Computed values

Formula	Space group	experiment	Method	Result
Al2Ge2O7	C2/c	-	HSE06	calculated minimum vertical gap between the valence and conduction bands 5.62 eV; calculated band gap with SOC 5.62 eV
La2Zn2SbAsO2	P2/m	-	HSEsol	calculated minimum vertical gap between the valence and conduction bands 1.25 eV; calculated band gap with SOC 1.02 eV; mass per unit volume 6.56 g cm⁻³; energy relative to competing phases 66 meV per atom
Cs4Fe5Ge4Si3O24	P-1	-	r²SCAN+U	calculated minimum vertical gap between the valence and conduction bands 1.08 eV
RbPb2IBr4	I4/mcm	RbPb2IBr4 (alloy, tetragonal layered, RbPb2Br5 type, I4/mcm): optical gap = 2.94 eV (optical absorption spectroscopy)	HSE06	calculated minimum vertical gap between the valence and conduction bands 3.27 eV; calculated band gap with SOC 2.71 eV
AgBiI4	P2/c	AgBiI4 (alloy, Fd-3m): smallest direct gap = 1.8 eV (film, UV-vis absorption)	HSE06	calculated minimum vertical gap between the valence and conduction bands 2.90 eV
GeAs2O7	P21/c	-	HSE06	calculated minimum vertical gap between the valence and conduction bands 4.67 eV; calculated band gap with SOC 4.58 eV
Sc2Se3	Fddd	band gap = 2.13 eV	HSE06	calculated minimum vertical gap between the valence and conduction bands 1.38 eV; calculated band gap with SOC 1.22 eV
RbAl6O2N5	P-4m2	-	HSE06	calculated minimum vertical gap between the valence and conduction bands 4.89 eV